DFT (PBE) run on Zn2MgO3 in Cmc21, No. 36, under uniaxial strain of +1.6% in the [010] direction finished: cell parameter a = 3.277 Å, length of lattice vector b = 17.31 Å, c = 5.240 Å, calculated density = 4.538 g cm⁻³, average nearest-neighbor distance = 1.998 Å, minimum first-shell coordination distance d_min of Mg = 1.989 Å
MACE-MPA-0+D3(BJ) (machine-learned potential) run on Sn5O6 in P21/c, No. 14, under uniaxial strain of +2% in the [001] direction finished: atomic volume = 17.8 Å³ per atom
WC run on beta-gallium sesquioxide finished: atomic volume = 10.7 Å³ per atom [expt.: volume 10.44 Å³/atom (273 K, diffraction)]
r2SCAN meta-GGA run on VTaSi4 in P6222, No. 180 finished: DOS near EF (about ±0.4 eV) = 0.369 states/eV per atom, ΔE vs. P2 order = 7.423 meV/atom
MACE-MPA-0 (machine-learned potential) run on Zn12MoW in R-3m, No. 166, (0001)-plane biaxial strain: -4.5% finished: ΔE vs. the undeformed cell = 62.59 meV/atom, mean in-plane stress (negative in compression) = -14.87 GPa
DFT (PBEsol) run on BiCo3InS2 in R-3m, No. 166, (0001)-plane biaxial strain: +3% finished: DOS near EF (about ±0.2 eV) = 0.506 states/eV per atom, DOS spin polarization near EF = 25.40 %, largest single-site spin moment (m_max) = 0.310 μ_B, ΔE vs. the undeformed cell = 17.36 meV/atom, mean in-plane stress (negative in compression) = 5.700 GPa
DFT-LDA run on WTiZr2Si4 in Pmm2, No. 25 finished: E_f = -0.48 eV per atom
r2SCAN meta-GGA run on InP3O9 in Cc, +1.6% biaxial strain in the (001) plane finished: average electron effective mass = 0.59 m₀
vdW-DF-cx run on TiHfSi2C4 in P3m1, No. 156, (0001)-plane biaxial strain: -1.5% finished: atomic volume = 12.1 Å³ per atom
SevenNet-0 (machine-learned potential) run on AlGaIn2O6 in R3, No. 146 finished: incompressibility = 156 GPa
DFT (PBE) run on BaPbZr2O6 in Pmm2, +1.5% biaxial strain in the (010) plane finished: cell parameter a = 4.268 Å, length of lattice vector b = 8.325 Å, c = 4.312 Å, calculated density = 6.753 g cm⁻³, average nearest-neighbor distance = 2.190 Å, minimum first-shell coordination distance d_min of Ba = 2.880 Å
DFT (PBEsol) run on CaRuO3 in I4/mcm finished: atomic volume = 11.3 Å³ per atom [expt.: CaRuO3 (Pnma): volume 11.29 Å³/atom (diffraction)]